Ti3ZrRu4 [Pmmm, orthorhombic] | DFT (PBEsol) | lowest zone-center optical phonon frequency (negative if imaginary) 108.7 cm-1 | EPC constant λ 0.159 | electron MFP at room temperature 28.66 nm
MoCo3Al2 [P4/mmm, tetragonal] | r2SCAN meta-GGA | average volume per atom 11.7 A^3/atom
CaHe2TiF6 [Fm-3m, cubic] | HLE16 | ε∞ (isotropic average) 1.998 | long-wavelength index of refraction (isotropic average) 1.413 | refractive index difference ne − no 0.000
V2IrC [R3m, rhombohedral], +1% uniaxial strain along [11-20] | r2SCAN meta-GGA | lowest zone-center optical phonon frequency (negative if imaginary) 115.4 cm-1
RbAgSb2S4 [C2], on the lattice of RbKSb2S4 | r2SCANh+SOC (remark: doubtful: a control may not isolate what it is meant to, or may not be quite as described) | calculated smallest valence-to-conduction band gap at the same k-point 2.336 eV
HfAlC2 [P4/mmm, tetragonal], +1.2% uniaxial strain along [001] | vdW-DF-cx | calculated bandgap energy 0.00 eV
potassium hexafluoroosmate(V) (KOsF6) [R-3m, rhombohedral] | r2SCAN meta-GGA | lowest zone-center optical phonon frequency (negative if imaginary) -46.87 cm-1
Cu2CdSiSTe2Se [Cm, monoclinic] | DFT (PBEsol) | VRH shear modulus G 24.07 GPa | Hill-averaged Young's modulus 64.13 GPa | highest Γ-point phonon frequency of the simulation cell 428.2 cm-1 | alloy formation enthalpy from the Cm parent compounds Cu2CdSiSTe3 and Cu2CdSiSSe3 17.41 meV per atom | νH 0.332 | speed of sound (longitudinal, polycrystalline) 4.145 km/s
Hf2Ge [I4/mcm, tetragonal], -0.5% uniaxial strain along [110] | r2SCAN meta-GGA | cell parameter a 6.595 angstrom | lattice constant c 5.281 angstrom | ρ 12.42 g/cm³ | mean NN distance 2.762 angstrom | shortest bond length from Hf to its first coordination sphere 2.818 angstrom | longest Hf bond length in the first coordination shell 3.539 angstrom [experiment: unstrained Hf2Ge (CuAl2 type, I4/mcm): a = 6.574, c = 5.361 Å]
Li4SO3H4 [Pm, monoclinic] | r2SCAN meta-GGA | me* 0.53 m_e
HfZrCoNi [Amm2, orthorhombic] | SCAN+rVV10 (remark: doubtful: it includes the strain energy of another functional's geometry) | formation energy -0.44 eV/atom
CaPb2SnTe4 [P2/m, monoclinic], -1.2% uniaxial strain along [001] | HSE06 hybrid DFT | longest Pb bond length in the first coordination shell 3.259 angstrom | mean ε_trans 0.379 %
Ti2CoPtNi2Zn2 [C222] | WC | D(E) averaged from about 0.4 eV below to about 0.4 eV above EF 0.538 states/eV per atom
Ba2In2O5 [I-42m] | r2SCAN+D4 | average volume per atom 17.3 A^3/atom [experiment: Ba2In2O5 (Ima2): volume 16.97 Å³/atom (diffraction)]
Zr2Zn [I4/mmm, tetragonal] | DFT (PBEsol) | D(E) averaged from about 0.2 eV below to about 0.2 eV above EF 1.090 states/eV per atom | average vF 3.277 10⁵ m/s
Na3TeF [Pm-3m], +1.2% uniaxial strain along [111] | HSE06 hybrid DFT | calculated bandgap energy 3.15 eV
Ge2TiNbO6 [R3] | HSE06 hybrid DFT (remark: doubtful: it includes the strain energy of another functional's geometry) | formation energy -2.11 eV/atom
barium disilicide (BaSi2) [P6/mmm, hexagonal], +0.5% uniaxial strain along [11-20] | DFT (PBEsol) | average volume per atom 24.2 A^3/atom [experiment: unstrained BaSi2 (P6/mmm): volume 26.87 Å³/atom (diffraction)]
LaAuZn2Si [Imm2, orthorhombic] | r2SCAN-L | D(E) averaged from about 0.2 eV below to about 0.2 eV above EF 0.355 states/eV per atom
Zr4GeC2S [P-6m2, hexagonal] | rev-vdW-DF2 | D(E) averaged from about 0.2 eV below to about 0.2 eV above EF 0.345 states/eV per atom
Ga2GeSe [I-42d, tetragonal] | HSE06 hybrid DFT | calculated bandgap energy 1.10 eV
TlAsF6 [R-3], -1.5% biaxial strain in the (11-20) plane | r2SCAN meta-GGA | average volume per atom 14.8 A^3/atom
Ba2MgB2O6 [C2/m] | DD-r2SCANH | calculated smallest valence-to-conduction band gap at the same k-point 8.446 eV
calcium pyroniobate (Ca2Nb2O7) [Cmc21, orthorhombic] | DFT-LDA | calculated bandgap energy 2.91 eV [experiment: Ca2Nb2O7 (phase not stated): band gap 4.3 eV (powder)]